Calculated properties

formula, space group, system, experiment, functional, remark, top optical phonon [cm⁻¹]
ordered W0.5Mo0.5N, "P-6m2, hexagonal", -2% (0001) biaxial strain, -, PET-MAD-S 1.6 (machine-learned potential), without LO-TO splitting, 488
Pb2TiSnO6 (lead titanium tin oxide), "P4mm, tetragonal", -, -, GGA-PBEsol, without LO-TO splitting, 730
ordered Sr0.5Ca0.5O, "P-6m2, hexagonal", -, -, GGA-PBEsol, without LO-TO splitting, 496
ScAlO3 (scandium aluminum oxide), "R3c, rhombohedral", -1.5% (0001) biaxial strain, -, GGA-PBEsol, without LO-TO splitting, 719
ZrTiGe2, Pmn21, -, -, PET-OMat-S (machine-learned potential), without LO-TO splitting, 271
TiN (titanium nitride), -, with the lattice vectors of ScN, -, MACE-MPA-0 (machine-learned potential), without LO-TO splitting, 260
TaAs (tantalum arsenide), "I41md, tetragonal", -, "highest zone-centre phonon = 260.9 cm⁻¹ (non-centrosymmetric body-centred tetragonal, single crystal, 300 K, polarized Raman scattering)", r²SCAN, without LO-TO splitting, 258
Mg2WGeO6, "R3, rhombohedral", -, -, MACE-MPA-0 (machine-learned potential), without LO-TO splitting, 780
ordered Ge0.25Si0.75, "R3m, rhombohedral", -, "Ge0.25Si0.75 (diamond-type random alloy, Fd-3m): highest zone-centre phonon = 502 cm⁻¹ (film, 300 K, Raman scattering)", GGA-PBEsol, without LO-TO splitting, 491
rutile TiO2, P42/mnm, +1.5% biaxial strain in the (100) plane, "unstrained TiO2 (rutile, P42/mnm): highest zone-centre phonon = 826 cm⁻¹ (single crystal, B2g mode)", PET-MAD-S 1.6 (machine-learned potential), without LO-TO splitting, 770
AgBr (silver bromide), "Fm-3m, cubic", with the lattice vectors of AgCl, "unstrained AgBr (NaCl structure, Fm-3m): zone-centre TO phonon = 2.37 THz", PBE+rVV10L, without LO-TO splitting, 122
HfS2 (hafnium sulfide), -, two-dimensional structure, -, SevenNet-0 (machine-learned potential), without LO-TO splitting, 319
BeHgS2 (beryllium mercury sulfide), "R3m, rhombohedral", -, -, MACE-MPA-0 (machine-learned potential), without LO-TO splitting, 558
InBPAs, "Pmm2, orthorhombic", -, -, GGA-PBE, without LO-TO splitting, 589
AgW, Pm-3m, -, -, GGA-PBE, without LO-TO splitting, 153
HgGeSbBi, "R3m, rhombohedral", -, -, PET-OMAD-S (machine-learned potential), without LO-TO splitting, 189
Sc5AlN6 (scandium aluminum nitride), "C2/m, monoclinic", -, -, SevenNet-0+D3(BJ) (machine-learned potential), without LO-TO splitting, 745
Sr2PbTiO6 (strontium lead titanium oxide), "P4/mmm, tetragonal", -, -, MACE-MPA-0 (machine-learned potential), without LO-TO splitting, 721
LuMnNi4In2, R-3m, -, -, PET-OMat-S (machine-learned potential), without LO-TO splitting, 216
fluorite-type CoSi2, -, "under uniaxial strain of +3% in the [110] direction, other dimensions fixed", -, DFT-LDA, without LO-TO splitting, 338
GeAs2STe3, "Imm2, orthorhombic", -, -, SevenNet-0 (machine-learned potential), doubtful: it relaxed to a cell whose proportions differ from the given one's by over 8%; without LO-TO splitting, 193
ordered MoSe1.5Te0.5, "P3m1, trigonal", -2% (0001) biaxial strain, -, PBE+D3(BJ), without LO-TO splitting, 348
ZnHfP2 (zinc hafnium phosphide), "R3m, rhombohedral", -, -, GGA-PBE, without LO-TO splitting, 362
Na5Cd2As3 (sodium cadmium arsenide), "I4/mmm, tetragonal", -, -, PET-OMat-S (machine-learned potential), without LO-TO splitting, 204